Simulation summary

r²SCAN run on PtAgF6 (R-3), P-1 before relaxation finished: density = 6.365 g/cm³, mean nearest-neighbour distance = 1.977 Å, lattice parameter along the a axis = 5.066 Å, lattice constant c = 14.68 Å, closest interatomic contact involving platinum = 1.935 Å
r²SCAN run on SrPbHf2O6 (P4/mmm) finished: formation energy = -3.27 eV/atom
r²SCAN run on LaY5As6 (C2/m) finished: shortest As nearest-neighbour distance = 2.887 Å, longest As bond length in the first coordination shell = 3.006 Å
HSE12s run on Ta5In3 (Cmmm) finished: density of electronic states g(E) within roughly 0.2 eV on either side of the Fermi level = 0.440 states/eV per atom
OFR2 run on AlGa (R-3m), under biaxial strain of -1% in the (0001) plane finished: density of electronic states g(E) within roughly 0.2 eV on either side of the Fermi level = 0.390 states/eV per atom, ⟨v_F⟩ = 14.07 10⁵ m/s
SevenNet-l3i5 (machine-learned potential) run on NiSi2 (Fm-3m), under biaxial strain of -1.5% in the (001) plane finished: total energy per atom referenced to zero strain = 1.070 meV per atom, mean biaxial stress (tension positive) = -0.828 GPa
LDA run on LiAgAlInS4 (I-4) finished: volume = 20.7 A^3/atom
HSE06 run on Ir2Pb5 (C2/c), on the lattice of Ir2In5 finished: density of electronic states g(E) within roughly 0.4 eV on either side of the Fermi level = 0.435 states/eV per atom
PBEsol run on Cu2HgSnS2Se2 (Fmm2) finished: volume = 22.4 A^3/atom
PBEsol run on TaCoNi (Cmcm) finished: density of electronic states g(E) within roughly 0.2 eV on either side of the Fermi level = 0.741 states/eV per atom, modulus of rigidity (Hill average) = 94.68 GPa, E_VRH = 252.5 GPa, Poisson's ratio ν_H in the Hill approximation = 0.334, longitudinal sound velocity v_l (polycrystalline) = 5.379 km/s, isotropic aggregate V_S = 2.688 km/s
GW (G₀W₀@r²SCAN) run on La3Cu3Bi4 (I-43d) finished: calculated band gap = 0.62 eV
SevenNet-l3i5+D3(BJ) (machine-learned potential) run on ZnGa2GeO6 (R3) finished: modulus of rigidity (Hill average) = 74.38 GPa, E_VRH = 198.1 GPa, elastic stiffness c11 = 336.8 GPa, elastic stiffness c12 = 168.1 GPa, elastic stiffness c13 = 113.7 GPa, elastic stiffness c33 = 307.8 GPa
vdW-DF3-opt2 run on BaSi2 (P4332), at 3 GPa finished: calculated band gap = 0.00 eV [experiment: BaSi2 (phase not stated) at ambient pressure: band gap = 1.3 eV (indirect, approximate)]
PBEsol run on Cd2Sn2HgTe5 (P-1) finished: lattice parameter along the a axis = 6.098 Å, unit-cell edge length b = 7.457 Å, lattice constant c = 7.481 Å, density = 7.605 g/cm³, mean nearest-neighbour distance = 3.005 Å
MACE-MPA-0 (machine-learned potential) run on SrMgAl4 (F-43m) finished: longitudinal sound velocity v_l (polycrystalline) = 5.294 km/s, isotropic aggregate V_S = 2.669 km/s, Debye temperature from elastic constants = 321.6 K
SCAN+rVV10 run on FeCuAl (P4/nmm), spin-parallel state finished: net magnetization = 0.73 μ_B/atom
EV93 run on wurtzite CdSe, +6.75% shear deformation between [0001] and [11-20] finished: calculated band gap = 1.17 eV [experiment: unstrained CdSe (α, P63mc): band gap = 1.74 eV (298 K)]
r²SCAN run on CuCo5 (Cmmm), under biaxial strain of +2.25% in the (100) plane finished: net magnetization = 1.55 μ_B/atom
HSE06 run on CaIn2O4 (I4/mmm) finished: calculated band gap = 1.90 eV [experiment: CaIn2O4 (orthorhombic, Pnma): band gap = 3.88 eV (powder, diffuse reflectance)]
HSE06 run on InGa6Sb7 (R3) finished: formation energy = -0.24 eV/atom
HSE06 run on Hf2GaC (R3m) finished: B_0 = 145 GPa
MS1 run on CaBr2 (R-3m), cell parameters taken from SrBr2 finished: electron band mass = 0.41 mₑ
LDA run on La5Ag2Sn (I4/mcm) finished: density of electronic states g(E) within roughly 0.4 eV on either side of the Fermi level = 1.317 states/eV per atom
optPBE-vdW run on HfTiV2Ge2 (I4mm) finished: density of electronic states g(E) within roughly 0.4 eV on either side of the Fermi level = 0.653 states/eV per atom
PBEsol run on CaIn2CdCl6 (R3) finished: formation energy = -1.36 eV/atom
PBEsol run on La4GeAsTe2 (P2/m), under biaxial strain of +1% in the (010) plane finished: density of electronic states g(E) within roughly 0.2 eV on either side of the Fermi level = 0.341 states/eV per atom, total energy per atom referenced to zero strain = 2.195 meV per atom, mean biaxial stress (tension positive) = 1.128 GPa
LDA run on Ru2Ir9Co (P4/mmm), P = 3 GPa finished: calculated band gap = 0.00 eV
PBEsol run on Nb2Co (P-3m1) finished: net magnetization = 0.34 μ_B/atom
PET-MAD-S 1.6 (machine-learned potential) run on In2Ga3AlAs6 (C222), under biaxial strain of +3% in the (001) plane finished: total energy per atom referenced to zero strain = 12.00 meV per atom, mean biaxial stress (tension positive) = 2.560 GPa
PBEsol run on Ta7V (Pmmm), under biaxial strain of +1.6% in the (100) plane finished: volume = 17.4 A^3/atom
PET-MAD-S 1.6 (machine-learned potential) run on Y3GaSe2 (Immm), at 6 GPa finished: volume = 23.2 A^3/atom
r²SCAN run on Mg3Sc2Co2 (C2/m), [001] axis strained uniaxially by -0.8% finished: lattice parameter along the a axis = 9.658 Å, unit-cell edge length b = 4.031 Å, lattice constant c = 6.653 Å, density = 3.634 g/cm³, mean nearest-neighbour distance = 2.515 Å, shortest Mg nearest-neighbour distance = 2.620 Å